{"formula": "orthorhombic La₄O₄Se₃", "sg": "Amm2, orthorhombic", "xc": "an optimally tuned hybrid (PBE-based)", "optimally tuned short-range exact-exchange fraction [%]": 29.9, "quadratic spread of the Wannier function used to tune the functional [Å²]": 2.69}
{"formula": "orthorhombic BaZnCl₄", "sg": "Pnna, orthorhombic", "xc": "r²SCAN", "electron effective mass [m₀]": 0.53}
{"formula": "hexagonal K₆CdTe₄", "sg": "P6₃mc, hexagonal", "xc": "HSE06", "theoretical band-gap energy [eV]": 2.38, "measured": "band gap = 2.51 eV (powder, optical)"}
{"formula": "rhombohedral MgHfO₃", "sg": "R3c, rhombohedral", "xc": "r²SCAN", "bulk modulus [GPa]": 172}
{"formula": "orthorhombic Na₅InO₄", "sg": "Pmmn, orthorhombic", "xc": "HSE06", "remark": "without LO-TO splitting", "highest optical phonon frequency at Γ [cm⁻¹]": 579}
{"formula": "Mg2CdZn2Se5", "sg": "Imm2", "xc": "r²SCAN+rVV10", "crystallographic density D_x [g/cm³]": 4.57, "decomposition energy (negative if stable) [meV per atom]": 21, "cohesive energy E_c [eV atom⁻¹]": 3.23}
{"formula": "MoRu2", "sg": "C2/m", "xc": "r²SCAN", "atomic volume [Å³ per atom]": 14.2}
{"formula": "double perovskite Sr₂ScNbO₆", "sg": "P2₁/c, monoclinic", "xc": "r²SCAN", "modulus of rigidity [GPa]": 89, "Young's modulus [GPa]": 226}
{"formula": "orthorhombic K₂S₃", "sg": "Cmc2₁, orthorhombic", "case": "(1 1 1) surface", "xc": "r²SCAN+rVV10", "specific surface energy [J m⁻²]": 0.33}
{"formula": "orthorhombic Pr₃Mg₄Tl₄", "sg": "Immm, orthorhombic", "xc": "r²SCAN", "remark": "4f moments left out", "net magnetic moment μ [Bohr magnetons per atom]": 0.00}
{"formula": "tetragonal Pd₅Hg₂In", "sg": "I4/mmm, tetragonal", "xc": "r²SCAN", "principal plasma energy ratio ħω_p,mid/ħω_p,max": 0.84, "solar absorptance α_s (flat surface) [%]": 37, "T_vis (daylight, 10 nm thick film) [%]": 30, "−ε′/ε″ (633 nm)": 0.51, "R at 633 nm [%]": 63, "633 nm reflectivity contrast between light polarizations [points]": 5}
{"formula": "orthorhombic MgSiN₂", "sg": "Pna2₁, orthorhombic", "xc": "evGW0", "theoretical band-gap energy [eV]": 6.48, "measured": "band gap = 5.6 eV (X-ray emission and absorption)"}
{"formula": "delta′-Ti2N", "sg": "I41/amd", "case": "(101) surface", "xc": "r²SCAN", "work function φ [eV]": 2.85}
{"formula": "Ni2TiO4", "sg": "Fd-3m", "xc": "Meep, on r²SCAN with the gap of HSE06", "wire-grid polarisation extinction ratio for 248 nm light [dB]": 4.4, "optical transmission through the wire-grid polarizer (WGP) at 248 nm [%]": 86}
{"formula": "orthorhombic Ti₂TaC₃", "sg": "Pnma, orthorhombic", "xc": "r²SCAN", "net magnetic moment μ [Bohr magnetons per atom]": 0.00}
{"formula": "C15 CaPd₂", "sg": "Fd-3m, cubic", "xc": "r²SCAN", "net magnetic moment μ [Bohr magnetons per atom]": 0.00}